ordered Hf₀.₂Zr₀.₈N [I4/mmm], -1.2% biaxial strain parallel to (001) by r2SCAN meta-GGA → out-of-plane strain ε⊥ for the (001) orientation 0.580 %
rock-salt HgS [Fm-3m] by DFT (PBEsol) → V/N 20.2 A^3/atom; vs expt.: HgS (F-43m): volume 25.05 Å³/atom (diffraction)
c-zirconia by DFT-LDA → calculated direct band gap 3.696 eV; vs expt.: ZrO2 (monoclinic, P21/c): smallest direct gap 5.3 eV (electron energy loss spectroscopy)
SnPbSi4CGe5 [R3], +1.6% biaxial strain in the (0001) plane by PET-MAD-S 1.6 (machine-learned potential) → V/N 22.0 A^3/atom
tetragonal YC2 [I4/mmm], +3.6% shear strain between [100] and [001] by vdW-DF → calculated bandgap energy 0.00 eV; vs expt.: unstrained YC2 (I4/mmm): band gap 0 eV (a metal, no gap)
RhPt₅Cu₄ [P4/mmm] by r2SCAN meta-GGA → electronic DOS in a window of about ±0.2 eV centered on the Fermi energy 1.063 states/eV per atom
Mn₆FeGaO₂ [Fm3̄m] by HSE06 hybrid DFT → calculated bandgap energy 0.00 eV
lutetium sulfide [R3̄m], -1% biaxial strain parallel to (0001) by rev-vdW-DF2 → conduction-band effective mass 0.52 m₀